{"compound": "Al3In2GaSe6", "system": "atomically thin sheet", "method": "DFT-PBEsol", "remark": "doubtful", "valence band maximum below the vacuum level [eV]": 5.86}
{"compound": "ordered In0.25Ga0.75Se", "space_group": "P2_1/m, No. 11", "system": "atomically thin sheet, 3-layer slab", "method": "r2SCAN+D3(BJ)", "⟨dNN⟩ [Å]": 2.473, "thickness t measured between outermost atomic centres [Å]": 21.32, "mean spacing of neighbouring layers [Å]": 8.145}
{"compound": "NbWTi2O8", "space_group": "Cm, No. 8", "method": "PW91", "density of states within about 0.4 eV of the Fermi energy [states/eV per atom]": 0.210}
{"compound": "Ag2Cu2Al", "space_group": "R3m, No. 160", "system": "(11-20)-oriented surface, 7.0 Å thick", "method": "DFT-PBE", "work function Φ [eV]": 4.25}
{"compound": "ordered Sc0.5Al0.5N", "space_group": "R3m, No. 160", "system": "neutral Sc vacancy (VSc), cell size N_atoms = 28", "method": "DFT-r2SCAN", "average outward displacement of the defect's nearest neighbors [Å]": 0.097, "max. displacement of host atoms [Å]": 0.249}
{"compound": "1T-platinum diselenide", "space_group": "P-3m1, No. 164", "system": "atomically thin sheet, 2-layer slab", "method": "DFT (LDA)", "calculated direct band gap [eV]": 0.785}
{"compound": "La2CoNi7Zn2", "space_group": "P-6m2, No. 187", "method": "DFT-PBEsol", "volumetric mass density [g/cm^3]": 8.532, "⟨dNN⟩ [Å]": 2.496, "unit cell dimension a [Å]": 5.039, "cell parameter along the c axis [Å]": 7.773, "average distance from Ni to its 6 nearest neighbors [Å]": 2.439, "average distance from Co to its 6 nearest neighbors [Å]": 2.403}
{"compound": "ordered InTe0.5Se0.5", "space_group": "P4/mmm, No. 123", "system": "(110)-oriented surface, 15.3 Å thick", "method": "PW91", "remark": "doubtful: it includes the strain energy of another functional's geometry", "surface energy [J/m²]": 0.18}
{"compound": "Ti2CrN3", "space_group": "C2/m, No. 12", "method": "DFT-PBE", "unit cell dimension a [Å]": 5.168, "cell parameter along the b axis [Å]": 8.886, "cell parameter along the c axis [Å]": 2.986, "volumetric mass density [g/cm^3]": 5.629, "⟨dNN⟩ [Å]": 2.079, "average distance from Cr to its 6 nearest neighbors [Å]": 2.095}
{"compound": "Cr3MoFeCoB4", "space_group": "Pm, No. 6", "method": "DFT-PBE", "mean atomic volume [Å3/atom]": 9.2}
{"compound": "Cs2TiBrI4Cl", "space_group": "Cm", "method": "optB88-vdW", "mean atomic volume [Å3/atom]": 39.5}
{"compound": "rock-salt hafnium carbide", "system": "(001)-oriented surface, 18.4 Å thick", "method": "DFT-PBE", "remark": "doubtful: it includes the strain energy of another functional's geometry", "surface energy [J/m²]": 1.73, "observed": "HfC (phase not stated): mean surface energy 2.13 J/m² (1723 K, multiphase equilibrium)"}
{"compound": "Fe6PtNi", "space_group": "P4/mmm", "system": "neutral Fe vacancy (next to 8 Fe), 32-atom cell", "method": "rev-vdW-DF2", "density of states within about 0.4 eV of the Fermi energy [states/eV per atom]": 1.051, "degree of spin polarisation around EF [%]": -60.35, "net magnetic moment of the simulation cell (spin only) [μ_B]": 67.25, "largest single-site spin moment (m_max) [μ_B]": 2.849}
{"compound": "ordered Sb2Se1.5S1.5", "space_group": "Pmn2_1, No. 31", "system": "atomically thin sheet, 1-layer slab", "method": "HSE06@PBE", "calculated VBM–CBM gap [eV]": 1.62, "observed": "Sb2Se1.5S1.5 (alloy, Pnma): band gap 1.33 eV (nanostructure, optical absorption)"}
{"compound": "TiO2 (titanium dioxide)", "space_group": "Pnma, No. 62", "system": "(001)-oriented surface, 9.0 Å thick", "method": "WC", "E_vac − E_CBM [eV]": 3.82, "observed": "TiO2 (phase not stated): electron affinity 3.9 eV"}
{"compound": "LaCuOSe (lanthanum copper oxyselenide)", "space_group": "P4/nmm, No. 129", "system": "(100)-oriented surface, 4.1 Å thick", "method": "PBE+D3", "calculated direct band gap [eV]": 1.196, "observed": "bulk LaCuOSe (P4/nmm): band gap 2.8 eV (direct)"}
{"compound": "TaWS4", "space_group": "P-6m2", "system": "Nb substituting for Ta, 1 in 4", "method": "PBE+D3(BJ)", "ΔE_sub [eV]": -0.01}
{"compound": "BiSbSeTe2", "space_group": "P21/m", "system": "sheet, 2 layers", "method": "DFT-HSE06", "calculated direct band gap [eV]": 0.795}
{"compound": "LaZnSbS", "space_group": "P4/nmm, No. 129", "system": "Zr on the La site (ZrLa), sublattice concentration 1/8", "method": "DFT-PBE", "density of states within about 0.4 eV of the Fermi energy [states/eV per atom]": 0.119}
{"compound": "ordered In0.5Ga0.5Sb", "space_group": "Pmn2_1, No. 31", "method": "DFT (LDA)", "ΔEf [eV per atom]": -0.08}
{"compound": "MoVS2Te2", "space_group": "P-6m2, No. 187", "system": "Cl on the S site (Cl_{S}), 25% Cl doping", "method": "DFT (LDA)", "density of states within about 0.4 eV of the Fermi energy [states/eV per atom]": 0.679, "degree of spin polarisation around EF [%]": -10.55, "net magnetic moment of the simulation cell (spin only) [μ_B]": 2.12, "largest single-site spin moment (m_max) [μ_B]": 0.885}
{"compound": "ordered ZrS0.5SeTe0.5", "space_group": "P3m1, No. 156", "system": "Ta on the Zr site (TaZr) (6-fold site), sublattice concentration 1/8", "method": "rVV10", "unit cell dimension a [Å]": 3.722, "cell parameter along the c axis [Å]": 13.13, "mean distance between the dopant and its 6 nearest neighbours [Å]": 2.660, "relative change in volume per atom [%]": -1.721}
{"compound": "ordered NaBr0.5Cl0.5", "space_group": "P4/mmm, No. 123", "method": "PBE+D3(BJ)", "remark": "doubtful: it includes the strain energy of another functional's geometry", "ΔEf [eV per atom]": -1.86}
{"compound": "1T-hafnium diselenide", "space_group": "P-3m1, No. 164", "system": "atomically thin sheet, 3-layer slab", "method": "PBE+D3(BJ)", "valence band maximum below the vacuum level [eV]": 5.44}